First-principles data

trigonal SnTaZrSe6 (P3m1); r²SCAN+D3(BJ); mass per unit volume: 6.503 g cm⁻³; average nearest-neighbour interatomic distance: 2.661 angstrom; lattice parameter a: 3.701 angstrom; unit cell dimension c: 18.61 angstrom; mean Zr-site bond distance (CN = 6): 2.673 angstrom
orthorhombic CaSr5GeO8 (Immm); DFT-r2SCAN; mass per unit volume: 4.618 g cm⁻³; average nearest-neighbour interatomic distance: 2.242 angstrom; lattice parameter a: 6.956 angstrom; unit-cell edge length b: 7.093 angstrom; unit cell dimension c: 9.895 angstrom; mean Ca–neighbor distance (6 nearest neighbors): 2.458 angstrom
rhombohedral Pt3VY2 (R-3m); DFT-r2SCAN; mass per unit volume: 12.06 g cm⁻³; average nearest-neighbour interatomic distance: 2.794 angstrom; lattice parameter a: 5.528 angstrom; unit cell dimension c: 12.71 angstrom; mean Pt-site bond distance (CN = 12): 2.941 angstrom
tetragonal Zr2Sb2S (I4/mmm); DFT-r2SCAN; mass per unit volume: 4.027 g cm⁻³; average nearest-neighbour interatomic distance: 2.568 angstrom; lattice parameter a: 5.571 angstrom; unit cell dimension c: 12.17 angstrom; mean Sb-site bond distance (CN = 4): 2.866 angstrom
ZrTe2Cl2 (C2/m); r²SCAN+D3(BJ); mass per unit volume: 4.963 g cm⁻³; average nearest-neighbour interatomic distance: 2.623 angstrom; lattice parameter a: 6.669 angstrom; unit-cell edge length b: 12.85 angstrom; unit cell dimension c: 7.233 angstrom; conventional unit-cell parameter β: 115.7 °
cubic PdPtMgSi (F-43m); DFT-r2SCAN; mass per unit volume: 10.19 g cm⁻³; average nearest-neighbour interatomic distance: 2.656 angstrom; lattice parameter a: 6.133 angstrom; mean Si-site bond distance (CN = 8): 2.656 angstrom
YB2 (I4/mmm); DFT-PBEsol; mass per unit volume: 4.080 g cm⁻³; average nearest-neighbour interatomic distance: 1.878 angstrom; lattice parameter a: 3.682 angstrom; unit cell dimension c: 6.635 angstrom; average B-site bond length (first coordination sphere): 1.544 angstrom [lab value: YB2 (AlB2 type, P6/mmm): density = 5.07 g/cm³ (X-ray density)]
Li3Zn (I4/mmm); DFT-r2SCAN; mass per unit volume: 2.187 g cm⁻³; average nearest-neighbour interatomic distance: 2.808 angstrom; lattice parameter a: 4.172 angstrom; unit cell dimension c: 7.522 angstrom; mean Li-site bond distance (CN = 12): 2.856 angstrom
trigonal Ga4N3As (P3m1); DFT-r2SCAN; mass per unit volume: 5.962 g cm⁻³; average nearest-neighbour interatomic distance: 2.007 angstrom; lattice parameter a: 3.360 angstrom; unit cell dimension c: 11.28 angstrom; mean N-site bond distance (CN = 4): 2.005 angstrom
cubic TiCa2GeO6 (Fm-3m); DFT-PBEsol; mass per unit volume: 4.535 g cm⁻³; average nearest-neighbour interatomic distance: 2.034 angstrom; lattice parameter a: 7.574 angstrom; mean Ca-site bond distance (CN = 12): 2.678 angstrom
hexagonal SnAgBa (P-6m2); DFT-r2SCAN; mass per unit volume: 6.380 g cm⁻³; average nearest-neighbour interatomic distance: 3.127 angstrom; lattice parameter a: 4.987 angstrom; unit cell dimension c: 4.397 angstrom; mean Ag-site bond distance (CN = 3): 2.879 angstrom
Ti3NbAl2C2 (P3m1); DFT-r2SCAN; mass per unit volume: 4.661 g cm⁻³; average nearest-neighbour interatomic distance: 2.307 angstrom; lattice parameter a: 3.058 angstrom; unit cell dimension c: 13.83 angstrom; mean Nb-site bond distance (CN = 3): 2.191 angstrom
Na3SeH (Pm-3m); DFT-HSE06; mass per unit volume: 2.690 g cm⁻³; average nearest-neighbour interatomic distance: 2.444 angstrom; lattice parameter a: 4.513 angstrom; mean Na-site bond distance (CN = 2): 2.257 angstrom [lab value: a = 4.559 Å (cubic antiperovskite, 300 K, synchrotron powder XRD)]
tetragonal zinc germanium nitride (ZnGeN2) (I-42d); DFT-PBEsol; mass per unit volume: 6.105 g cm⁻³; average nearest-neighbour interatomic distance: 1.907 angstrom; lattice parameter a: 4.541 angstrom; unit cell dimension c: 8.761 angstrom; mean Zn-site bond distance (CN = 4): 2.026 angstrom
SrCa2Zn2P4 (C2/m); DFT-r2SCAN; mass per unit volume: 3.665 g cm⁻³; average nearest-neighbour interatomic distance: 2.579 angstrom; lattice parameter a: 15.40 angstrom; unit-cell edge length b: 4.048 angstrom; unit cell dimension c: 6.724 angstrom; conventional unit-cell parameter β: 114.1 °
monoclinic CdMg3O4 (C2/m); DFT-r2SCAN; mass per unit volume: 5.019 g cm⁻³; average nearest-neighbour interatomic distance: 2.108 angstrom; lattice parameter a: 10.22 angstrom; unit-cell edge length b: 3.059 angstrom; unit cell dimension c: 5.359 angstrom; conventional unit-cell parameter β: 100.1 °